{"formula": "Pt2Si", "sg": "P-62m", "xc": "PBEsol", "volume [Å3/atom]": 14.4, "experimental value": "Pt2Si (I4/mmm): volume 15.49 Å³/atom (diffraction)"}
{"formula": "GaAg₂CaGe", "sg": "#107", "case": "on the lattice of SrAg2GaGe", "xc": "HSE06", "calculated E_gap [eV]": 0.00}
{"formula": "V₂Ta₄C₃", "sg": "#156", "xc": "LDA", "volume [Å3/atom]": 12.4}
{"formula": "Rh₂Fe₂Ba₂As₃P", "sg": "#5", "xc": "PBEsol+DMFT", "largest long-lived d-shell local moment in the paramagnetic state [Bohr magnetons]": 0.394, "maximum instantaneous local moment of a d shell [Bohr magnetons]": 1.845, "quasi-particle mass in units of the bare band mass": 1.311}